DFT results

crystal, space group, case, functional, remark, result, experimental value
rock salt lithium iodide, -, at p = 3 GPa, DFT-PBE, doubtful, static permittivity 11.5, LiI (Fm-3m) at ambient pressure: static permittivity 16.85
AgAl2Au, Cmmm, -, DFT-r2SCAN, -, computed band gap 0.00 eV, -
ordered GeZr0.5Ti0.5O3, P4/mmm, -, DFT-PBE, -, mean electron mass 0.27 electron masses, -
CdHgZnS3, P3m1, "+2% biaxial strain in the (0001) plane, other dimensions held", DFT-PBE, without LO-TO splitting, top optical phonon 293 cm⁻¹, -
In2AlP3, I-4m2, -, DFT-PBEsol, -, lattice constant a 4.057 Å; lattice constant c 17.21 Å; density 4.099 g/cm³; mean distance to the nearest neighbour 2.461 Å, -
h-scandium nitride, -, -1% [0001] uniaxial strain, DFT-PBEsol, without LO-TO splitting, top optical phonon 512 cm⁻¹, "ScN (Fm-3m): highest zone-centre phonon 340.7 cm⁻¹ (film, spectroscopic ellipsometry)"
Sc4Al3N7, Immm, (001)-plane biaxial strain: -2.4%, MACE-MPA-0 (machine-learned potential), -, volume 9.9 Å³ per atom, -
HfTi2MoSi8, Pm, -, rVV10, doubtful: it includes the strain energy of another functional's geometry, energy of formation -0.31 eV per atom, -
ordered Hf0.25Zr0.5Ti0.25O2, C222, (001)-plane biaxial strain: -2%, mBJ, -, mean electron mass 1.20 electron masses, -
Bi2PbZrO6, Pmm2, -, PBE0, -, computed band gap 2.57 eV, -
ordered InSe0.5S0.5, Pm, (001)-plane biaxial strain: +2.4%, CHGNet 0.3.0+D3(BJ) (machine-learned potential), -, volume 27.2 Å³ per atom, -
ordered In0.5Ga0.5AlO3, R3, +1.2% [0001] uniaxial strain, DFT-PBE, -, computed smallest direct gap 3.102 eV, -
ordered Cd0.5Zn0.5S0.5Se0.5, P3m1, -, DFT-PBEsol, -, lowest optical phonon at the zone centre (negative if imaginary) 44.49 cm⁻¹, -
K2HgF4, I4/mmm, -, DFT-r2SCAN, -, computed band gap 2.34 eV, -
ordered Zr0.2Ti0.8N, R-3m, -, DFT-PBE, -, density of states within about 0.2 eV of the Fermi level 0.426 states/eV per atom, -
GaAlN2, P4/mmm, -, GW (G0W0@PBE), -, computed smallest direct gap 3.203 eV, -
Ba2NbSnO6, P4/mmm, -, DFT-PBEsol, -, lattice constant a 4.128 Å; lattice constant c 8.330 Å; density 6.812 g/cm³; mean distance to the nearest neighbour 2.214 Å, -
LaFeRhGe4, Pnma, -, DFT-PBE, -, net moment 0.00 μB per atom, -
B2NP, P-6m2, -, r2SCAN+rVV10, -, energy of formation 0.07 eV per atom, -
ScSn2TaO6, Pmm2, -, DFT-PBEsol, -, hole mass (harmonic mean over directions) 0.522 m_e, -
AlCu, P4/mmm, "biaxially strained by +2% in the (110) plane, cell otherwise fixed", DFT-PBE, -, lowest optical phonon at the zone centre (negative if imaginary) 192.6 cm⁻¹, -
ordered Sn0.25Si0.25Ge0.5, P3m1, -, DFT-PBEsol, doubtful: it includes the strain energy of another functional's geometry, energy of formation 0.10 eV per atom, -
SrFe2HfO6, R3, (0001)-plane biaxial strain: +2%, optB88-vdW, -, largest spin moment on one atom 3.755 μB, -
ordered Sc0.5In0.5N, Imma, -, DFT-PBEsol, -, volume 11.9 Å³ per atom, -